Calculated properties

| Crystal | Space group | Case | Theory | Remark | Result | experiment |
|---|---|---|---|---|---|---|
| CrLaRh6 | P4/mmm, No. 123 | - | GGA-PBEsol | without LO-TO splitting | top optical phonon 250 cm⁻¹ | - |
| Au2BaS3SeSi | C2, No. 5 | C2 order with 40% unlike pairs | GGA-PBEsol | - | energy relative to the P1 order with 50% unlike pairs -1.317 meV/atom | - |
| BaHfSe3 | P63/mmc, No. 194 | - | r²SCAN | - | density 6.427 g/cm³; mean distance to the nearest neighbour 2.846 Å; lattice constant a 7.201 Å; lattice constant c 6.360 Å; mean distance from the Hf site to its 6 nearest neighbours 2.657 Å | - |
| Ca2MgAuN | P4/mmm | - | r2SCAN+SOC | - | energy of formation -0.80 eV per atom | - |
| Eu3Se2Sn2Te3 | C2/m, No. 12 | - | GGA-PBEsol | - | energy of formation -1.23 eV per atom | - |
| tetragonal CaO3Ti | - | +1.5% shear strain between [100] and [001] | HSE | - | calculated smallest direct gap 3.831 eV; energy relative to the unstrained cell 0.931 meV/atom; shear stress 1.840 GPa | unstrained CaO3Ti (orthorhombic perovskite, Pnma): smallest direct gap = 3.5 eV (Gamma-Gamma, approximate) |
| NbRh2Co | Ama2 | - | r²SCAN | doubtful: the cells may be in different spin or electronic states, so their differences needn't come from the stated change | volume 13.6 Å³ per atom | - |
| O6Pb2SnZr | Pmm2, No. 25 | - | HSE | - | calculated smallest direct gap 3.956 eV; hole mass (harmonic mean over directions) 0.895 m_e | - |
| AlCu3Mn4 | Immm, No. 71 | at 12 GPa | GGA-PBEsol | - | density of states within about 0.2 eV of the Fermi level 0.797 states/eV per atom | - |
| In3GaP4 | R-3m | at 1.5 GPa | HSE | - | calculated band gap 0.00 eV | In0.75Ga0.25P (P63mc): band gap = 1.6 eV (nanostructure, 10 K, photoluminescence assigned to band-to-band emission) |
| C5HfTi4 | R-3m, No. 166 | -1.5% uniaxial strain along [11-20] | GGA-PBEsol | - | density of states within about 0.2 eV of the Fermi level 0.151 states/eV per atom; energy relative to the unstrained cell 3.442 meV/atom; uniaxial stress, positive in tension -6.939 GPa | - |
| TiSOCl6 | P-1 | - | r2SCAN+D3(BJ) | - | hole mass (harmonic mean over directions) 2.541 m_e | - |